ZnSe (P4/nmm)
functional: GW (G0W0@LDA)
computed band gap: 2.49 eV
experimental value: ZnSe (cubic (Td)): band gap 2.82 eV (single crystal, direct)

tin diiodide, freestanding sheet
functional: HSE06
computed band gap: 2.67 eV

Ga2PAs (P-4m2)
functional: PBE+D3(BJ)
computed band gap: 0.97 eV
experimental value: Ga2PAs (alloy, F-43m): band gap 2.0 eV (300 K)

cesium tin fluoride (Pm-3m)
functional: WC
computed band gap: 1.41 eV

3C-aluminum nitride
functional: GW (G0W0@PBE)
computed band gap: 4.62 eV
experimental value: band gap 5.4 eV (zincblende, 0 K)

ZrHf4C4O (R3m), uniaxially strained by -0.8% along [1-100]
functional: optB88-vdW
computed band gap: 0.00 eV

cubic calcium titanium oxide (Pm-3m)
functional: GW (G0W0@PBE)
computed band gap: 3.36 eV
experimental value: CaTiO3 (orthorhombic perovskite, Pnma): band gap 3.62 eV (powder, 300 K, UV-vis diffuse reflectance)

ZnPbSSe (P-6m2)
functional: TPSS
computed band gap: 0.00 eV

SrZrIn3Sn3 (P4mm)
functional: PBEsol
computed band gap: 0.00 eV

Ti2PbBaO6 (Pmm2)
functional: r2SCAN+rVV10
computed band gap: 2.37 eV

nevskite (BiSe) (P-3m1), -4.5% biaxial strain in the (0001) plane
functional: PBE+D3(BJ)
computed band gap: 0.00 eV

TlCsBr3 (Fm-3m)
functional: HSE06@PBE
computed band gap: 0.86 eV

SnMgSi2O7 (C2), lattice fixed to that of CdSnSi2O7
functional: r2SCAN
computed band gap: 3.81 eV

ZnCd2MgO4 (P3m1), +2.4% biaxial strain in (10-10), no Poisson relaxation
functional: PBE
computed band gap: 0.23 eV

cubic cadmium(II) fluoride, lattice fixed to that of CaF2
functional: GW (G0W0@PBE)
computed band gap: 5.45 eV
experimental value: unstrained CdF2 (Fm-3m): band gap 8.0 eV (approximate)

BaZnF2Cl2 (R-3m)
functional: HSE06@PBE
computed band gap: 5.36 eV

barium triselenide (P-42_1m), (001) plane strained biaxially by +0.75%
functional: HSE06@PBE
computed band gap: 1.81 eV
experimental value: unstrained BaSe3 (P-421m): band gap 1.6 eV (powder, optical absorption edge)

IrMoTi2Si4 (Pm), (001) plane strained biaxially by -1.5%
functional: r2SCAN
computed band gap: 0.00 eV

CrNbW2N4 (P3m1), +2% biaxial strain in (0001), no Poisson relaxation
functional: r2SCAN
computed band gap: 0.00 eV

Au3Co3Ru2 (P4mm), +2% uniaxial deformation along [100], cell otherwise fixed
functional: PBEsol
computed band gap: 0.00 eV

TiZrSr2O6 (Fm-3m), (111) plane strained biaxially by +1%
functional: revPBE
computed band gap: 2.33 eV

AlGa3O6 (Cm), pressure: 10 GPa
functional: GLLB-SC
computed band gap: 5.26 eV
experimental value: Al0.5Ga1.5O3 (alloy, monoclinic beta, C2/m): band gap 5.15 eV (film, XPS energy loss onset)

Tl3SbS3 (R3m)
functional: PBEsol
computed band gap: 1.08 eV
experimental value: band gap 1.78 eV (optical spectroscopy)

CdSnS2 (P4mm), at 1 GPa
functional: HSE06
computed band gap: 0.00 eV